Q: What does DFT-r2SCAN give for the Ca_In defect in AISe (space group R-3m) (with 25% calcium)?
A: The lattice parameter along the a axis is 4.039 Å, the c lattice constant is 19.52 Å, the mean dopant-site bond length (CN = 6) is 2.908 Å and the change in cell volume per atom is 1.850 %.

Q: What does DFT-HSE06 give for a vanadium dopant on a niobium site in monoclinic yttrium orthoniobate (sublattice concentration 1/4)?
A: The lattice parameter along the a axis is 7.248 Å, the cell parameter along the b axis is 11.04 Å, the c lattice constant is 5.132 Å, the mean dopant-site bond length (CN = 4) is 1.719 Å and the change in cell volume per atom is -0.034 %.

Task: estimate the DFT-r2SCAN result for Pd substituting for Cu in CuGaTi2O6 (space group R3) (1 in 4).
Answer: lattice parameter along the a axis 5.090 Å, c lattice constant 13.78 Å, mean dopant-site bond length (CN = 3) 2.196 Å and change in cell volume per atom 1.287 %

Task: estimate the DFT-r2SCAN result for the Ag_Zn defect in BaYZn2Ge2 (space group P63/mmc) (sublattice concentration 1/12).
Answer: lattice parameter along the a axis 4.279 Å, c lattice constant 17.96 Å, mean dopant-site bond length (CN = 3) 2.557 Å and change in cell volume per atom 0.438 %

Task: estimate the DFT-r2SCAN result for Ag substituting for Mg (next to 1 S and 3 Se) in Mg2Cd3S2Se3 (space group Cm) (1 in 6).
Answer: lattice parameter along the a axis 21.98 Å, cell parameter along the b axis 4.193 Å, c lattice constant 5.930 Å, mean dopant-site bond length (CN = 4) 2.598 Å and change in cell volume per atom 0.059 %

Task: estimate the DFT-r2SCAN result for the Lu_Mg defect in MgMoN2 (space group P63/mmc) (sublattice concentration 1/8).
Answer: lattice parameter along the a axis 2.944 Å, c lattice constant 10.55 Å, mean dopant-site bond length (CN = 6) 2.223 Å and change in cell volume per atom 2.592 %

Q: What does DFT-r2SCAN give for the Si_As defect in InAl3As2Sb2 (space group Cmm2) (with 25% silicon)?
A: The lattice parameter along the a axis is 8.482 Å, the cell parameter along the b axis is 8.536 Å, the c lattice constant is 6.039 Å, the mean dopant-site bond length (CN = 4) is 2.494 Å and the change in cell volume per atom is -0.038 %.

Task: estimate the DFT-r2SCAN result for a sheet of ZrSHBr.
Answer: lattice parameter along the a axis 3.568 Å and vertical distance between the top and bottom atoms 3.523 Å

Q: What does DFT-r2SCAN give for NiAs-type zirconium monotelluride?
A: The lattice parameter along the a axis is 3.758 Å, the c lattice constant is 7.886 Å, the density ρ is 7.533 g/cc, the mean nearest-neighbour (NN) spacing is 2.932 Å and the average nearest-neighbor distance around Te (CN = 6) is 2.932 Å.
In the lab, it shows a = 3.953, c = 6.647 Å (NiAs type, 298 K).

Q: What does DFT-r2SCAN give for the Sn_As defect (next to 4 Ga) in In3Ga5As8 (space group Fmm2) (sublattice concentration 1/16)?
A: The lattice parameter along the a axis is 8.278 Å, the cell parameter along the b axis is 8.229 Å, the c lattice constant is 23.68 Å, the mean dopant-site bond length (CN = 4) is 2.605 Å and the change in cell volume per atom is 1.595 %.

Q: What does DFT-r2SCAN give for Sn2GeSi (space group P63mc)?
A: The lattice parameter along the a axis is 4.257 Å and the c lattice constant is 14.27 Å.

Q: What does DFT-r2SCAN give for Sc6C2PSe3 (space group P-1)?
A: The lattice parameter along the a axis is 3.601 Å, the cell parameter along the b axis is 7.470 Å and the c lattice constant is 8.267 Å.

Q: What does DFT-PBEsol give for L12 Ni3In?
A: The lattice parameter along the a axis is 3.683 Å, the density ρ is 9.671 g/cc, the mean nearest-neighbour (NN) spacing is 2.604 Å and the average nearest-neighbor distance around Ni (CN = 12) is 2.604 Å.
Experimentally, it has a = 3.75 Å (powder).

Task: estimate the DFT-HSE06 result for Ba2YO3F (space group P4/nmm).
Answer: lattice parameter along the a axis 4.367 Å, c lattice constant 13.63 Å, density ρ 5.501 g/cc, mean nearest-neighbour (NN) spacing 2.347 Å and minimum distance between any two atoms 2.170 Å

Task: estimate the DFT-r2SCAN result for Sc2Rh5GaB2 (space group P4/mbm).
Answer: lattice parameter along the a axis 9.255 Å and c lattice constant 3.061 Å
When Sc2Rh5GaB2 (P4/mbm) is measured, a = 9.253, c = 3.05 Å (diffraction).

Q: What does DFT-r2SCAN give for Hf4RhIn (space group P4/mmm)?
A: The lattice parameter along the a axis is 3.243 Å, the c lattice constant is 11.57 Å, the density ρ is 12.71 g/cc, the mean nearest-neighbour (NN) spacing is 2.952 Å and the minimum distance between any two atoms is 2.820 Å.